First-principles data

[PBE] OsCo4N4 [#215] (remark: doubtful: it includes the strain energy of another functional's geometry): heat of formation = 0.39 eV/atom
[PBEsol] gamma-lithium phosphate, ε_biax = -2% in the (001) plane: atomic volume = 9.6 A^3/atom [measured: unstrained Li3PO4 (Pnma): volume 9.93 Å³/atom (diffraction)]
[PBEsol+D3(BJ)] indium antimonide (InSb) [#216], at the lattice parameters of GaSb (remark: without LO-TO splitting): highest-frequency Γ mode without LO–TO splitting = 232 cm⁻¹ [measured: unstrained InSb (zincblende, F-43m): highest zone-centre phonon 179.6 cm⁻¹ (300 K, polarized micro-Raman)]
[LDA] GaAl [R-3m], +3% biaxial strain in the (10-10) plane: atomic volume = 16.4 A^3/atom
[GFN1-xTB (tight binding)] In2Ga3AsN4 [P1], +2.4% uniaxial strain along [001], other dimensions held: energy relative to the unstrained structure = 3.887 meV per atom, uniaxial tensile stress (negative in compression) = 3.228 GPa
[LAK] BiInSe2Te, sheet: VBM depth below vacuum = 6.17 eV
[LAK] molybdenum trioxide (MoO3), sheet: calculated VBM–CBM gap = 2.30 eV
[r2SCAN+rVV10] MoWN2 [#25]: density of states N(E) averaged over approximately E_F ± 0.2 eV = 0.505 states/eV per atom
[PET-OMat-S (machine-learned potential)] SiCoGe [#189] (remark: without LO-TO splitting): highest-frequency Γ mode without LO–TO splitting = 302 cm⁻¹
[GFN1-xTB (tight binding)] Nb3TaSe8 [#10]: density of states N(E) averaged over approximately E_F ± 0.4 eV = 1.239 states/eV per atom
[r²SCAN] Ta2Ba2O7 [#74]: atomic volume = 14.9 A^3/atom
[r²SCAN] Al2Ru4NbTi [#123], ε_biax = -2% in the (001) plane: density of states N(E) averaged over approximately E_F ± 0.2 eV = 0.552 states/eV per atom, energy relative to the unstrained structure = 16.21 meV per atom, average of the two in-plane principal stresses (tension taken as positive) = -9.017 GPa